Within PBEsol, Li2S3 (#36) is found to have a hole mass (harmonic mean over directions) of 1.127 m_e, a shear modulus (Hill average) of 14.10 GPa, a Young's modulus (Hill average) of 36.31 GPa, a Poisson's ratio (Hill average) of 0.288 and a longitudinal speed of sound in a polycrystal of 4.835 km/s.

Within r2SCAN+rVV10, a sheet of ScTeCl is found to have a hole mass (harmonic mean over directions) of 1.640 m_e.

Within PBE, PtPd2NiGe4 (#6) is found to have a lattice constant a of 5.691 Å, a lattice constant b of 3.632 Å, a lattice constant c of 6.180 Å, a density of 9.842 g/cm³, a mean distance to the nearest neighbour of 2.468 Å and a β of the conventional cell of 90.02 °.

Within PBE, ordered Ba0.5Sr0.5HfO3 (#123) (lattice fixed to that of BaSrTi2O6) is found to have a mean distance to the nearest neighbour of 2.150 Å and a mean distance from the Hf site to its 6 nearest neighbours of 1.993 Å.

Sn2FeNbO6 (#123) was studied in WC (remark: doubtful), where its volume equals 12 Å³ per atom.

Within SevenNet-0+D3(BJ) (machine-learned potential), wurtzite ZnS (P63mc) (-1% uniaxial strain along [11-20]) is found to have a volume of 19 Å³ per atom. When unstrained ZnS (P63mc) is measured, the volume is 19.81 Å³/atom (diffraction).

NaZn2Ge2 (#139) (+1% [001] uniaxial strain) was studied in PBEsol, where its mean transverse strain equals -0.241 %.

Within GLLB-SC, SnPbHf2O6 (#38) ((010) plane strained biaxially by +1%) is found to have a theoretical band gap of 4.2 eV.

Within vdW-DF-cx, TaZr3Si3Ge (#6) (remark: doubtful: the cells may differ in a second way, such as a distortion that only some of them made, so their differences needn't come from the stated change) is found to have a formation energy of -0.8 eV per atom.

Sc4Al3N7 (#12) was studied in PET-OMat-S (machine-learned potential), where its volume equals 10 Å³ per atom.

Within revPBE, Cu2PtNiAl4 (P4/mmm) is found to have a density of states within about 0.2 eV of the Fermi level of 0.228 states/eV per atom.

AuCuSn2 (#58) (-1% [010] uniaxial strain) was studied in PBE, where its volume equals 22 Å³ per atom.

Al2NP (#156) was studied in rev-vdW-DF2, where its formation energy equals -0.5 eV per atom.

Hf3ZrO8 (Amm2) (-1% uniaxial strain along [001]) was studied in HSE06@PBE, where its theoretical smallest direct gap equals 6.461 eV.

Within PBEsol, a sheet of WSeTe is found to have a theoretical smallest direct gap of 1.505 eV.

Within PET-OMAD-S+D3(BJ) (machine-learned potential), ordered AlAs0.5Sb0.5 (#156) (+1% [1-100] uniaxial strain) (remark: without LO-TO splitting) is found to have a highest zone-center phonon of 362 cm⁻¹.

BaAl2ZrO6 (#155) was studied in PBE, where its volume equals 11 Å³ per atom.

ordered Zn0.5Cd0.5Se0.25Te0.75 (#160) (biaxially strained by -3.6% in the (0001) plane, cell otherwise fixed) was studied in PBE, where its energy relative to the unstrained cell equals 27.43 meV/atom and its mean in-plane stress, positive in tension equals -4.069 GPa.

ordered Sn0.4Ge0.6S0.2Se0.8 (#8) ((001) plane strained biaxially by +0.5%) was studied in PET-OMat-S (machine-learned potential), where its volume equals 25 Å³ per atom.

Within PBEsol, 21R-SiC (#160) is found to have an energy relative to the P63mc structure of -0.64 meV/atom.

Within PBEsol, Co2P (#225) is found to have a volume of 11 Å³ per atom. As measured, Co2P (Pnma) has a volume of 10.92 Å³/atom (diffraction).

WVN2 (#156) (under +5.4% shear between [1-100] and [11-20]) was studied in LDA, where its density of states within about 0.2 eV of the Fermi level equals 0.808 states/eV per atom, its energy relative to the unstrained cell equals 8.268 meV/atom and its shear stress equals 4.282 GPa.

Mg2MnV2O8 (#15) was studied in PBE+U, where its magnetic moment equals 0.4 μB per atom.

Hf2Ti3Mo3N8 (#6) was studied in PBE, where its shortest distance from N to its first shell of neighbours equals 2.074 Å and its longest distance from N to its first shell of neighbours equals 2.545 Å.